Simulation summary

hybrid DFT (HSE06) run on GaBAs2 in R3m, #160, biaxially strained by +1% in the (10-10) plane, cell otherwise fixed finished: computed smallest direct gap = 0.999 eV
GFN1-xTB (tight binding) run on B3NP2 in Imm2, #44, +3% [010] uniaxial strain, lateral dimensions fixed finished: computed E_gap = 1.95 eV
hybrid DFT (HSE06) run on Rb2CaMgBi2 in P-4m2, #115 finished: computed E_gap = 1.07 eV
hybrid DFT (HSE06) run on Cu3P (copper(I) phosphide) in P6322, #182 finished: computed E_gap = 0.00 eV
SevenNet-0 (machine-learned potential) run on ZnLaNi2As2 in P-3m1 finished: G_VRH = 19.78 GPa, polycrystalline Young's modulus (Hill) = 55.88 GPa, elastic tensor component C11 = 159.5 GPa, elastic tensor component C12 = 94.81 GPa, elastic tensor component C13 = 87.28 GPa, elastic tensor component C33 = 118.0 GPa
HSE06+BSE run on BaHOCl in P63mc, #186, lattice parameters set to BaHOBr values finished: exciton binding energy (lowest direct state) = 0.982 eV, excitation energy of the lowest-lying bright excitonic state = 5.341 eV, n at 589 nm including e–h interaction = 1.767
hybrid DFT (HSE06) run on BaAuCd3 in I4mm, #107 (remark: without LO-TO splitting) finished: highest phonon wavenumber at q = 0 (without LO–TO splitting) = 119 cm^-1
DFT (r2SCAN) run on GaAs in P63/mmc finished: c-axis resistivity–mean free path product = 11.41 10⁻¹⁶ Ω m²
r2SCAN+rVV10 run on chalcopyrite silver indium telluride, +0.75% uniaxial deformation along [110] finished: volume = 33.5 Å³/atom; vs lab value: unstrained AgInTe2 (I-42d): volume = 33.02 Å³/atom (diffraction)
DFT-PBEsol run on Ti2MoAl5 in I4/mmm, #139 finished: formation energy per atom = -0.31 eV atom⁻¹
DFT-PBEsol run on Co7Al in Fm-3m, #225, +1.5% uniaxial deformation along [001] finished: volume = 10.7 Å³/atom
DFT (r2SCAN) run on MgZn3O4 in P-4m2, #115, +1% isotropic strain within the (001) plane finished: strain energy per atom = 0.580 meV/atom, mean biaxial stress (tension positive) = 1.174 GPa
r2SCAN+D3(BJ)-ATM run on Ba2RuInO6 in Fm-3m, #225, +0.5% isotropic strain within the (111) plane (remark: not the ground state) finished: volume = 13.9 Å³/atom; vs lab value: unstrained Ba2RuInO6 (P-3m1): volume = 14.34 Å³/atom (diffraction)
evGW@r2SCAN run on K4SeTe in P4/mmm finished: computed smallest direct gap = 4.446 eV
hybrid DFT (HSE06) run on HfRh2Ga in I4/mmm, #139 (remark: without LO-TO splitting) finished: highest phonon wavenumber at q = 0 (without LO–TO splitting) = 200 cm^-1
PET-MAD-S 1.6 (machine-learned potential) run on Cs2Ta2TeSSe4 in P1 finished: G_VRH = 11.11 GPa, polycrystalline Young's modulus (Hill) = 26.77 GPa, νH = 0.205, longitudinal sound velocity vl (polycrystalline) = 2.271 km/s, S-wave velocity of the polycrystalline material = 1.384 km/s, ΘD (elastic) = 144.0 K
r2SCAN+rVV10 run on CrSnO2 in P63/mmc, #194, biaxially strained by +1.5% in the (11-20) plane, cell otherwise fixed finished: computed E_gap = 0.00 eV
rev-vdW-DF2 run on YTi2InC in P4/mmm, #123 finished: formation energy per atom = -0.48 eV atom⁻¹
hybrid DFT (HSE06) run on cubic aluminum antimonide, at 2 GPa finished: computed smallest direct gap = 2.558 eV; vs lab value: AlSb (zincblende, F-43m) at ambient pressure: smallest direct gap = 2.3 eV (295 K, critical point E0, electroreflectance)
PET-OMAD-S (machine-learned potential) run on Sc4PdNi2Cu in R-3m, #166, shear strain of +3% between the [0001] and [1-100] directions (remark: without LO-TO splitting) finished: highest phonon wavenumber at q = 0 (without LO–TO splitting) = 266 cm^-1
DFT (r2SCAN) run on LaAu2AgAl2 in P-3m1, #164 finished: electron-phonon resistivity at 300 K = 21.3 micro-ohm cm
DFT-PBEsol run on Mg4RhAu in P4/mmm finished: softest optical mode frequency at q = 0 (negative if unstable) = 53.31 cm^-1
HSEsol run on Ta5Cr in C2/m, #12, -2% uniaxial deformation along [001] finished: electronic DOS in a window of about ±0.2 eV centered on the Fermi energy = 0.878 states/eV per atom, strain energy per atom = 4.058 meV/atom, uniaxial stress σ (positive in tension) = -3.745 GPa
AM05 run on Sr2ZnO3 in Immm, #71 finished: computed E_gap = 1.10 eV